Simulation summary

formula; symmetry; system; lab value; functional; remark; result
ordered SrSe₀.₄S₀.₄Te₀.₂; Cm, No. 8; -; -; GGA-PBEsol; -; ε_s 12.7
ZrSi₂C₃; Imm2, No. 44; -; -; PET-OMat-S (machine-learned potential); -; "wavenumber of the lowest-lying optical phonon at the Brillouin zone centre (negative if imaginary) 182.0 cm^-1; average lattice thermal conductivity at room temperature 32.02 W/mK; isotropic average of the lattice thermal conductivity tensor at room temperature in the absence of isotopic disorder 34.59 W/mK"
I2Br; P1; -; -; r2SCAN+D3(BJ); -; mean atomic volume 41.9 A^3/atom
Sc₂MgSe₄; R3m, No. 160; -; -; SevenNet-l3i5 (machine-learned potential); -; E_form -1.43 eV atom⁻¹
NaYBi₂O₆; R3, No. 146; in the unit cell of NaScBi₂O₆; -; GGA-PBEsol; -; calculated min. direct gap 1.028 eV
InAl₂N₃; Imm2, No. 44; (001) plane strained biaxially by +3.6%; -; r²SCAN; without LO-TO splitting; ω_max(Γ) 694 cm^-1
PbZrO₃; Ima2, No. 46; -; PbZrO3 (Pbam): volume 14.27 Å³/atom (100 K, diffraction); r²SCAN; -; mean atomic volume 15.4 A^3/atom
AgCuIn₂Se₄; I4̄, No. 82; external pressure of 4 GPa; AgCuIn2Se4 (alloy, I-42d): band gap 1.14 eV (film, optical absorption); r²SCAN; -; calculated band gap E_g 0.25 eV
Au₃PS₄; P4̄3m, No. 215; -; -; GGA-PBEsol; -; mean atomic volume 20.5 A^3/atom
SnHfGe₂O₇; C2, No. 5; -; -; GGA-PBEsol; -; m_e* 1.78 m₀
ZrInSe; P4/nmm, No. 129; -; -; GGA-PBEsol; -; calculated band gap E_g 0.00 eV
Pt₂PdAl; Fmmm, No. 69; -; -; HSE; doubtful: it includes the strain energy of another functional's geometry; E_form -0.83 eV atom⁻¹
BeZn₅SSe₅; Pm, No. 6; external pressure of 0.5 GPa; -; r²SCAN; -; ε_s 9.1
Sc2In2AlN5; R3m; -; -; PET-OMAD-S+D3(BJ) (machine-learned potential); -; "wavenumber of the lowest-lying optical phonon at the Brillouin zone centre (negative if imaginary) 87.62 cm^-1; average lattice thermal conductivity at room temperature 8.758 W/mK; phonon thermal conductivity perpendicular to the c-axis at room temperature 9.968 W/mK; κ_L along the c axis at room temperature 6.339 W/mK; isotropic average of the lattice thermal conductivity tensor at room temperature in the absence of isotopic disorder 8.765 W/mK"
ZrMo2N; P4/nmm; -; -; HSE; -; mean atomic volume 13.8 A^3/atom
ordered In₀.₅Ga₁.₅NAs; R3m, No. 160; -; -; r2SCAN+SOC; -; mean density of states in a window of roughly ±0.2 eV centred on E_F 0.173 states/eV per atom
Ti₃Nb₃Au₂; R32, No. 155; -; -; r²SCAN; -; electron-phonon resistivity at 300 K 63.0 μΩ·cm
Hf₃Te₂; I4/mmm, No. 139; -; -; rVV10; -; mean atomic volume 25.6 A^3/atom
LuTiSbO₆; P312, No. 149; -; -; r2SCAN+D3(BJ); without LO-TO splitting; ω_max(Γ) 699 cm^-1
orthorhombic SnSe; Pnma, No. 62; +1.6% strain along the [100] axis, no transverse cell relaxation; unstrained SnSe (orthorhombic, Pnma): band gap 0.9 eV; evGW@r2SCAN; -; calculated band gap E_g 1.06 eV
Ca₂CdO₃; Immm, No. 71; -; -; r²SCAN; -; "unit cell dimension a 3.377 angstrom; b 4.768 angstrom; c lattice constant 10.04 angstrom; calculated density 4.941 g/cm3; average distance from each atom to its closest neighbor 2.373 angstrom"
Y2In2Se3S3; P1; -; -; GGA-PBEsol; -; "modulus of rigidity (Hill average) 17.81 GPa; VRH Young's modulus 48.83 GPa; Γ-point frequency of the computational cell's topmost phonon branch 303.8 cm^-1; mixing energy relative to YInSe₃ and YInS₃ in the R3c structure 3.820 meV atom⁻¹; polycrystalline Poisson's ratio ν (Hill average) 0.371; v_L (polycrystal) 4.215 km s⁻¹"
CaMn₂P₂; P3̄m1, No. 164; ε_[0001] = -0.75%, uniaxial; -; HISS; doubtful; mean atomic volume 21.1 A^3/atom
Al₄NPAs₂; P4̄2m, No. 111; -; -; r²SCAN; -; wavenumber of the lowest-lying optical phonon at the Brillouin zone centre (negative if imaginary) 118.8 cm^-1